Simulation summary

| Compound | Space group | Case | Method | Remark | Result | observed |
|---|---|---|---|---|---|---|
| WRu₄Al₃ | I4/mmm | - | PET-OMat-S (machine-learned potential) | - | B0 228 GPa | - |
| RhAgNiAl5 | P3m1 | - | PBEsol | - | average DOS within approximately ±0.2 eV of the Fermi level 0.234 states/eV per atom | - |
| WMoAs₂Br₂ | P3m1 | +2% biaxial strain parallel to (0001), zero out-of-plane strain | GW (G0W0 from PBEsol) | - | calculated Eg (direct) 1.189 eV | - |
| Ta₂O₅ | P-1 | lattice parameters set to V₂O₅ values | LMBJ | - | conduction-band effective mass 1.38 m_0 | - |
| Zr₄PtCu | I422 | (100) plane strained biaxially by -1% | BEEF-vdW | - | calculated VBM–CBM gap 0.00 eV | - |
| Ga₃B₂SbN₃As₃ | P31m | - | LDA | doubtful: it includes the strain energy of another functional's geometry | formation enthalpy -0.05 eV atom⁻¹ | - |
| Ba5Mg | P-62m | - | PET-OMat-S (machine-learned potential) | - | V/N 54.5 Å³ per atom | - |
| SrTeO₃ | P2₁/c | - | MS2 | - | calculated Eg (direct) 4.051 eV | - |
| InRuNi2C | P4/mmm | - | PBEsol | - | lowest zone-center optical phonon frequency (negative if imaginary) 116.7 cm⁻¹ | - |
| Hf₅Mn₄Cu | P4/mmm | - | SOGGA | - | average DOS within approximately ±0.2 eV of the Fermi level 1.126 states/eV per atom; spin polarization near the Fermi level -35.62 %; largest local magnetic moment (spin contribution) 2.136 Bohr magnetons | - |
| Ru₂BiO₆ | P-31m | - | SevenNet-0 (machine-learned potential) | without LO-TO splitting | highest-frequency Γ mode without LO–TO splitting 512 cm⁻¹ | - |
| WMoIr₂Co₄ | Amm2 | - | PBEsol | - | formation enthalpy -0.18 eV atom⁻¹ | - |
| Li₂BaSiO₄ | I-42m | (100) plane strained biaxially by -2% | r2SCAN | - | conduction-band effective mass 0.63 m_0 | - |
| HfZrSe₂Te₂ | P-3m1 | (0001) plane strained biaxially by -1% | rev-vdW-DF2 | - | calculated VBM–CBM gap 0.00 eV | - |
| 6H-SiC | P6₃mc | [11-20], [1-100] shear strain component = +1.8% | HSE06 | - | conduction-band effective mass 0.50 m_0 | unstrained SiC (6H, P63mc): electron mass 0.61 m_e |
| NiAgCu₂ | P2/m | - | r2SCAN | - | lattice parameter a 4.471 Å; b-axis length 2.667 Å; lattice constant c 4.494 Å; theoretical density 9.601 g/cm³; mean distance to the closest neighbouring atom 2.603 Å; angle between the a and c axes of the conventional cell 108.6 deg | - |
| Zr2WTi2C5 | R3m | R3m order with 12% unlike pairs | r2SCAN | - | average DOS within approximately ±0.4 eV of the Fermi level 0.209 states/eV per atom; E − E(R-3m order, 0% unlike pairs) 2.683 meV per atom | - |
| LaY₂Al₃O₉ | Cm | - | PBEsol | doubtful | orientationally averaged effective hole mass (harmonic average) 4.342 m_0 | - |
| TaRuCu₃Pt | R3m | - | HISS | - | average DOS within approximately ±0.4 eV of the Fermi level 0.587 states/eV per atom | - |
| ZnS | P63/mmc | - | PBEsol | - | calculated VBM–CBM gap 1.59 eV | ZnS (β, F-43m): band gap 3.6 eV (0 K) |
| ordered Hf₀.₇₅Zr₀.₂₅S₂ | R-3m | - | HSE06+D3 | - | V/N 23.3 Å³ per atom | - |
| MgLa₂ | I4/mmm | under 3 GPa | HSE06 | - | calculated VBM–CBM gap 0.00 eV | - |
| Co2Ag2Cu3 | R3m | - | PBEsol | - | average DOS within approximately ±0.2 eV of the Fermi level 0.780 states/eV per atom; spin polarization near the Fermi level -60.46 %; largest local magnetic moment (spin contribution) 1.675 Bohr magnetons | - |
| Ru4RhNi | P3m1 | at 2.5 GPa | PBEsol | - | V/N 12.9 Å³ per atom | - |
| La5Bi4As | Immm | - | SevenNet-0 (machine-learned potential) | - | formation enthalpy -1.14 eV atom⁻¹ | - |
| MgSnN2 | R-3m | - | r2SCAN+D3(BJ) | - | formation enthalpy -0.52 eV atom⁻¹ | - |
| In₂Ga₂Sb₃As | R3m | - | r2SCAN | - | formation enthalpy -0.21 eV atom⁻¹ | - |
| Cs₄TaSb₃N₈ | P-4 | - | LAK | doubtful | conduction-band effective mass 0.82 m_0 | - |
| BaSeP₂O₈ | C2/m | - | PBEsol | - | V/N 13.8 Å³ per atom | - |
| MnIrO₄ | P2₁ | - | rVV10 | - | Ir-site bond length averaged over the 6 nearest neighbours 2.030 Å | - |
| Bi2Te3 | R-3m | at 1 GPa | PBEsol | - | V/N 31.7 Å³ per atom | Bi2Te3 (R-3m) at ambient pressure: volume 33.87 Å³/atom (diffraction) |
| Hf2Zr3N5 | I4/mmm | - | SevenNet-0 (machine-learned potential) | - | V/N 12.1 Å³ per atom | - |